Simulation summary

hexagonal TiCuSn (space group No. 186) by DFT (r2SCAN) -> E_f -0.24 eV per atom
orthorhombic NbW₂Mo (space group No. 71) by DFT (r2SCAN) -> E_f -0.08 eV per atom
cubic La₃Lu₂Ga₃O₁₂ (space group No. 230) by hybrid DFT (HSE06) -> calculated E_gap 4.76 eV
2H-CuAlO₂ by DD-r²SCANH with spin-orbit coupling -> calculated E_gap 3.96 eV
hexagonal LuPdAl (space group No. 189) by DFT (r2SCAN) -> volumetric mass density 9.00 g/cc, decomposition energy (negative if stable) 17 meV/atom, E_coh 4.90 eV per atom, D(EF) 0.57 per eV per atom
orthorhombic Zn₂AlO₂N (space group No. 29) by DFT (r2SCAN) -> magnetic moment 0.00 μB/atom
Mg3In2S6 (space group R3) by DD-r²SCANH with spin-orbit coupling -> calculated E_gap 3.48 eV
cubic SrTiO₃ (space group No. 221) by DD-RSH-CAM with spin-orbit coupling -> calculated DD-RSH-CAM minimum direct gap minus fundamental gap 0.43 eV
α-MnAs (space group P63/mmc), (10-11) surface by DFT (r2SCAN) -> work function Φ 4.11 eV
tetragonal Hf₄NbC₅ (space group No. 139) by DFT (r2SCAN) -> B0 259 GPa
triclinic Ba₂₄ZrMo₇O₄₈ (space group No. 1) by DFT (r2SCAN) -> cell volume per atom 16.4 A^3/atom
triclinic La₄Ni₃FeO₁₂ (space group No. 2) by DFT (r2SCAN) -> E_f -2.56 eV per atom
Y11Ta5O28 (space group C2/m) by DFT (r2SCAN) -> E_f -3.62 eV per atom
hexagonal Zr₅Ge₃ (space group No. 193) by DFT (r2SCAN) -> B0 129 GPa
rhombohedral ZnAlPS (space group No. 160), Li atom occupying an Al lattice site (Li_Al) by r²SCAN, against HSE06's band edges -> EC − ED 2.70 eV, min(ET − EV, EC − ET) for the deepest defect level 1.46 eV
(0001) rhombohedral Ti₂In₂N surface (space group No. 166) by DFT (r2SCAN) (remark: on (0001), next to In) -> kinetic barrier to dissociative adsorption of H₂O gas with the r2SCAN meta-GGA 0.75 eV, kinetic barrier to dissociation of surface-bound H₂O with the r2SCAN meta-GGA 1.00 eV, r2SCAN TS energy for H₂O dissociation relative to the gas-phase molecule and clean surface 0.751 eV, DFT-r2SCAN energy of side-by-side H₂O dissociation products 0.00 eV
trigonal BiGeTe₃ (space group No. 162) by DFT (r2SCAN) -> cell volume per atom 35.9 A^3/atom
(0 1 1) orthorhombic Ca₂AuN surface (space group No. 63) by r²SCAN+rVV10 -> surface formation energy 0.94 J m⁻²
orthorhombic WFeB (space group No. 62) by DFT (r2SCAN) -> E_f -0.31 eV per atom
triclinic Sc₁₁Ga₂₀OsO₄₈ (space group No. 1) by DFT (r2SCAN) (remark: the magnetic order is undecided) -> largest local moment 0.57 Bohr magnetons, spontaneous magnetization 0.01 T, energy change from FM to the most stable non-FM ordering 0.0 meV per magnetic atom
orthorhombic CaSnO₃ (space group No. 63) by r²SCAN+rVV10 -> cell volume per atom 12.1 A^3/atom [experimental value: CaSnO3 (Pm-3m): volume 10.97 Å³/atom (diffraction)]
CdZnTe2 (space group I-42d), interstitial Ag by a hydrogen-like model (on r²SCAN+rVV10's band mass) (remark: a hydrogen-like estimate) -> EC − ED 0.01 eV, min(ET − EV, EC − ET) for the deepest defect level 0.01 eV
orthorhombic Sr₃Ag₄Ga₄ (space group No. 71) by DFT (r2SCAN) -> modulus of elasticity in shear 18 GPa, Young's modulus 49 GPa
orthorhombic K₃AuTe (space group No. 62) by DFT (r2SCAN) -> E_f -0.75 eV per atom
Li2CdTiO4 (space group I-4m2) by G₀W₀@r²SCAN (with r²SCAN's spin-orbit coupling added) -> calculated minimum direct band gap (G0W0+SOC) 4.03 eV, calculated difference between the direct and fundamental band gaps (G0W0+SOC) 0.57 eV
(0 1 0) orthorhombic CaNiIn₂ surface (space group No. 63), without spin polarization by DFT (r2SCAN) -> surface formation energy 0.77 J m⁻²
Cs2PbBi2 (space group C2/m) by r²SCAN+rVV10 -> cell volume per atom 43.7 A^3/atom
SrPd2Ag3 (space group P6/mmm), (0001) surface by DFT (r2SCAN) -> surface formation energy 1.05 J m⁻²
tetragonal Na₂AgSn₂ (space group No. 141) by r²SCAN+rVV10 -> volumetric mass density 5.35 g/cc, decomposition energy (negative if stable) 22 meV/atom, E_coh 2.67 eV per atom, D(EF) 0.22 per eV per atom
Ca2Zn12Al5 (space group R-3m) by DFT (r2SCAN) -> E_f -0.18 eV per atom
(1 1 2̄) monoclinic Mg₄Ti₅GeO₁₆ surface (space group No. 8) by DFT (r2SCAN) -> surface formation energy 1.17 J m⁻²
hexagonal TaRuSi (space group No. 189), without spin polarization by DFT (r2SCAN) -> volumetric mass density 11.78 g/cc, E_coh 6.99 eV per atom, D(EF) 0.718 per eV per atom